* orthorhombic IrPS (Pmn2₁, orthorhombic): PET-MAD-S 1.6+D3(BJ) (machine-learned potential) (remark: without LO-TO splitting) top optical phonon 487 cm⁻¹
* Cd2SSe (P3m1), +1.5% uniaxial strain along [0001], other dimensions held: DFT (PBEsol) (remark: without LO-TO splitting) top optical phonon 257 cm⁻¹
* monoclinic GeSi₂Sb₄ (P2₁/m, monoclinic): PET-OMat-S (machine-learned potential) (remark: without LO-TO splitting) top optical phonon 330 cm⁻¹
* orthorhombic ZrTaSi (Pnma, orthorhombic): MACE-MPA-0 (machine-learned potential) (remark: without LO-TO splitting) top optical phonon 356 cm⁻¹
* trigonal CdHgS₂ (P3m1, trigonal): DFT (PBEsol) (remark: without LO-TO splitting) top optical phonon 291 cm⁻¹
* tetragonal Y₂BiO₂ (I4/mmm, tetragonal), +0.75% (001) biaxial strain: DFT-LDA (remark: without LO-TO splitting) top optical phonon 550 cm⁻¹
* In₂TeSe, nanosheet, both in-plane lattice constants changed by -2%: DFT (PBE) (remark: without LO-TO splitting) top optical phonon 210 cm⁻¹
* Sc2InAlN4 (Cm): PET-OMat-S (machine-learned potential) (remark: without LO-TO splitting) top optical phonon 626 cm⁻¹
* tetragonal NaLaBiI (P4/mmm, tetragonal): PET-OMat-S (machine-learned potential) (remark: without LO-TO splitting) top optical phonon 118 cm⁻¹
* ScInN2 (R-3m), -3.6% biaxial strain in the (0001) plane, other dimensions held: PET-OMat-S (machine-learned potential) (remark: without LO-TO splitting) top optical phonon 610 cm⁻¹
* wurtzite CdS, uniaxial strain ε = +3% along [112̄0]: DFT (PBEsol) (remark: without LO-TO splitting) top optical phonon 295 cm⁻¹ [experimental value: CdS (F-43m): highest zone-centre phonon = 246 cm⁻¹ (film, 4.1 nm, 100 K, in situ resonant Raman)]
* orthorhombic Ni₃Au₃Sn₂ (Pmm2, orthorhombic): MACE-MPA-0 (machine-learned potential) (remark: without LO-TO splitting) top optical phonon 172 cm⁻¹
* hexagonal diamond Si (P6₃/mmc, hexagonal), +1.5% (0001) biaxial strain: SCC-DFTB (tight binding) (remark: without LO-TO splitting) top optical phonon 501 cm⁻¹ [experimental value: unstrained Si (4-layer polytype, P63/mmc): highest zone-centre phonon = 516 cm⁻¹ (powder, Raman at room temperature)]
* MnFe3 (Pmm2): PET-OMat-S (machine-learned potential) (remark: without LO-TO splitting) top optical phonon 285 cm⁻¹
* orthorhombic CrAsO₄ (Cmcm, orthorhombic): PET-OMat-S+D3(BJ) (machine-learned potential) (remark: not the ground state; without LO-TO splitting) top optical phonon 876 cm⁻¹
* zinc-blende ZnO, -0.5% (111) biaxial strain: LDA+U (remark: without LO-TO splitting) top optical phonon 432 cm⁻¹ [experimental value: ZnO (P63mc): highest zone-centre phonon = 552 cm⁻¹ (the silent B1 mode, at 10 K, by inelastic neutron scattering, on a single crystal)]
* CsCl-type LaZn: DFT (PBE) (remark: without LO-TO splitting) top optical phonon 113 cm⁻¹
* orthorhombic BaCaTi₂O₆ (Amm2, orthorhombic): DFT (PBE) (remark: without LO-TO splitting) top optical phonon 725 cm⁻¹
* tetragonal Hf₂PtNiGe₂ (P4̄m2, tetragonal): PET-MAD-S 1.6 (machine-learned potential) (remark: without LO-TO splitting) top optical phonon 242 cm⁻¹
* SnSe, nanosheet: DFT (PBEsol) (remark: without LO-TO splitting) top optical phonon 198 cm⁻¹
* HfZr2TiSi4 (Pm): MACE-MPA-0 (machine-learned potential) (remark: without LO-TO splitting) top optical phonon 366 cm⁻¹
* BaPbHf2O6 (I-42m): SevenNet-0 (machine-learned potential) (remark: without LO-TO splitting) top optical phonon 776 cm⁻¹
* orthorhombic Ta₃NbO₁₀ (Amm2, orthorhombic), at 1.5 gigapascals: DFT (PBEsol) (remark: without LO-TO splitting) top optical phonon 1015 cm⁻¹
* In2Sb2PAs3 (Pmm2): SevenNet-l3i5 (machine-learned potential) (remark: without LO-TO splitting) top optical phonon 215 cm⁻¹